DFT results

Calculations on monoclinic Fe₃Ni₂ (space group C2/m) (-2.25% axial strain in the [001] direction) with r2SCAN meta-GGA yield a net magnetic moment of 1.9 μB per atom. Experimentally, unstrained Fe0.6Ni0.4 (alloy, Fm-3m) has a saturation moment per atom of 1.78 μB (magnetisation). With HSE06 hybrid DFT, we obtain for monoclinic Hf₂TaTiO₈ (space group Pm) a largest spin moment on one atom of 0.682 μB.